DFT results

LDA run on MgMn6Sn5Ge (P6mm) finished: DOS near E_F (about ±0.4 eV) = 0.739 states/eV per atom, electron spin polarization in an energy window around E_F = -22.92 %, highest spin moment of any atom = 2.487 μB
PET-OMat-S (machine-learned potential) run on RhCo (P-6m2), (11-20) face, film 8.0 angstroms in thickness finished: surface energy γ = 2.37 J m⁻²
PBEsol run on L12 Pd3Au (Pm-3m), (111) face, film 9.1 angstroms in thickness finished: average nearest-neighbor distance = 2.760 angstrom, film thickness (nucleus to nucleus) = 6.910 angstrom, closest atom–atom distance = 2.756 angstrom
r2SCAN run on GeSi3 (R3m), (11-20) surface, 7.8 Å film, hydrogen-capped finished: ionization energy = 4.80 eV
vdW-DF2 run on ordered MnS0.5Se0.5 (P3m1), (11-20) face, film 4.0 angstroms in thickness (remark: not the ground state) finished: total magnetic moment per atom = 2.49 μB/atom
r2SCAN run on RuNi (R-3m), (10-10) face, film 5.3 angstroms in thickness finished: DOS near E_F (about ±0.2 eV) = 1.852 states/eV per atom
PBEsol run on HfNbC2 (R-3m), (10-10) surface, 5.5 Å film finished: work function = 4.06 eV
PET-OMat-S (machine-learned potential) run on Li8Au4Ga2AsP (Pm) finished: bulk modulus B = 62 GPa
PBE run on Co3Ge2 (P-6m2), (11-20) face, film 5.9 angstroms in thickness finished: surface energy γ = 1.41 J m⁻²
PBE+D3(BJ) run on BiSbTe3 (Cm), 2D sheet, 1L finished: theoretical E_g = 0.83 eV
PBE run on WMoTeS3, 2D sheet finished: average nearest-neighbor distance = 2.465 angstrom, thickness between the outermost atoms = 3.509 angstrom, lattice parameter along the a axis = 3.270 angstrom, cell length b = 5.636 angstrom, mean S–neighbor distance (3 nearest neighbors) = 2.423 angstrom, mean Te–neighbor distance (3 nearest neighbors) = 2.720 angstrom
SevenNet-l3i5 (machine-learned potential) run on Ga5BiAl2O12 (R3) (remark: doubtful: the cell and its end members may not have kept one structure) finished: formation energy referenced to the R3 phases of Bi3AlO6 and Ga3AlO6 = 56.24 meV per atom
PBE run on BaTaS3 (P63/mmc), (10-10) surface, 18.0 Å film (remark: doubtful) finished: DOS near E_F (about ±0.2 eV) = 0.275 states/eV per atom
r2SCAN run on Hf2ZrCN (R3m), (11-20) face, film 6.5 angstroms in thickness finished: average nearest-neighbor distance = 2.115 angstrom, film thickness (nucleus to nucleus) = 4.817 angstrom, closest atom–atom distance = 2.001 angstrom
PET-OMat-S+D3(BJ) (machine-learned potential) run on ordered Ga0.6Al0.4P (R3m), (11-20) face, film 7.8 angstroms in thickness finished: surface energy γ = 1.08 J m⁻²
LDA run on ordered Ta0.5Nb0.5C (R-3m), (11-20) face, film 4.7 angstroms in thickness finished: DOS near E_F (about ±0.2 eV) = 0.599 states/eV per atom
revPBE+D3 run on silicon dioxide (P6322), neutral oxygen monovacancy (VO) (site 1 of 2), O-rich environment, 36 atoms per supercell (remark: doubtful: it includes the strain energy of another functional's geometry) finished: formation energy = 4.65 eV
PET-OMat-S (machine-learned potential) run on ZrTaC2 (P4/mmm) finished: V/N = 12.0 A^3/atom
rev-vdW-DF2 run on Sn3V2O8 (C2) finished: formation energy = -2.05 eV/atom
PBEsol run on MnNiTe2 (R-3m), (11-20) face, film 3.8 angstroms in thickness (remark: doubtful) finished: total magnetic moment per atom = 0.75 μB/atom
GFN1-xTB (tight binding) run on Al8P6SbAs (R3m) finished: V/N = 22.0 A^3/atom
r2SCAN+D3(BJ) run on Mo3ReS6Se2 (Cm), neutral molybdenum interstitial (Mo_{i}), supercell size: 24 atoms, reference: pure elements (remark: doubtful: the cells may differ in a second way, such as a distortion that only some of them made, so their differences needn't come from the stated change) finished: formation energy = 1.26 eV
HSE06 run on Cs2TiPCl (P-6m2), (11-20) surface, 6.4 Å film (remark: doubtful: this k-mesh is coarse for a metal) finished: ionization energy = 3.39 eV
PBEsol run on ZrCu5 (F-43m), neutral boron in an interstitial position (B_{i}), cell size N_atoms = 24 finished: DOS near E_F (about ±0.4 eV) = 0.398 states/eV per atom
MACE-MPA-0 (machine-learned potential) run on rocksalt titanium monocarbide (Fm-3m) finished: bulk modulus B = 275 GPa [lab value: bulk modulus 242.2 GPa (NaCl structure, from elastic constants)]
PBEsol run on Cd2AsPO6, 2D sheet finished: average in-plane Young's modulus of the sheet = 61.67 N/m
PET-OMat-S (machine-learned potential) run on rock-salt CdS (Fm-3m), neutral S interstitial, 32-atom cell, S-rich finished: formation energy = 1.49 eV
LDA run on Al3PAs2 (P3m1), neutral phosphorus antisite on the aluminum site (PAl) (next to 1 As and 3 P), biaxial ε_∥ = +1.2% in (0001) ({111} in cubic indices), 24 atoms/cell, μ_i from the pure elements (remark: doubtful: it includes the strain energy of another functional's geometry) finished: formation energy = 2.64 eV
PBE run on Cu2GaAlO4 (P2/m), neutral Ga vacancy, 32-atom cell (remark: doubtful) finished: net magnetic moment of the simulation cell (spin only) = 0.002 μB, highest spin moment of any atom = 0.176 μB
revPBE run on 3C-gallium(III) phosphide, (110) face, film 5.8 angstroms in thickness finished: ionization energy = 5.38 eV [lab value: ionisation energy 6.01 eV ((110) face)]
LDA run on AlNbN2 (R-3m), (11-20) face, film 5.8 angstroms in thickness (remark: doubtful: it includes the strain energy of another functional's geometry) finished: surface energy γ = 3.22 J m⁻²
PET-MAD-S 1.6 (machine-learned potential) run on WMo2N3 (P-6m2) finished: V/N = 10.1 A^3/atom